According to GW (G₀W₀@r2SCAN), monoclinic Sn2H2Cl4 [#14] has a calculated direct band gap of 5.610 eV. At the r2SCAN+SOC level, tetragonal Zn2InSb2 [#139] shows a density of electronic states g(E) within roughly 0.2 eV on either side of the Fermi level of 0.310 states/eV per atom and an energy relative to the P-3m1 phase of 71.67 meV/atom. At the DFT-r2SCAN level, tetragonal SrAg2Pb2 [#129] shows a calculated band gap Eg of 0.00 eV. According to HSE06+D3(BJ), trigonal Hf2Zr2NbS10 [#156] (at 2 GPa) has a calculated band gap Eg of 0.00 eV. At the DFT-r2SCAN level, BeHg5S4Te2 [P3m1] (on the lattice of BeCd5S4Te2) shows an average nearest-neighbor distance ⟨dNN⟩ of 2.496 Å and an average Hg-site bond length (4 nearest neighbors) of 2.618 Å. At the DFT-HSE06 level, rhombohedral Ca2Au3Ga [#166] shows an atomic volume of 21.0 A^3/atom. At the DFT-r2SCAN level, Fe2SiGe [P21] shows a net spin moment of 0.59 μB per atom. Measurements on FeSi0.5Ge0.5 (alloy, P213) find a saturation moment per atom of 0.1 μB (polycrystal, spontaneous moment). At the PET-MAD-S 1.6 (machine-learned potential) level, Ta [Fm-3m] shows an atomic volume of 18.6 A^3/atom. As measured, Ta (P-421m) has a volume of 18.44 Å³/atom (295 K, diffraction). According to BLYP, rutile NiF2 [#136] has a maximum atom-resolved spin moment of 1.609 μB. Experiment gives NiF2 (P42/mnm) an ordered moment of 2 μB (rutile, for Ni). According to DFT-HSE06, rhombohedral KScIn2Br6 [#146] (R3 order with 80% unlike pairs) has a heat of formation of -1.49 eV/atom. At the PBEsol+DMFT level, orthorhombic Co2AgCu [#51] shows a largest persistent d-electron local moment in the paramagnet of 1.138 μB, a maximum instantaneous local moment of a d shell of 1.711 μB and a m*/m_band of 3.349. According to DFT-r2SCAN, rhombohedral Sc2InAl2N5 [#160] (at 1.5 GPa) has a unit cell dimension a of 3.081 Å, a c of 37.81 Å, a calculated density of 5.270 g/cm3, an average nearest-neighbor distance ⟨dNN⟩ of 2.157 Å and an average Al-site bond length (6 nearest neighbors) of 2.107 Å.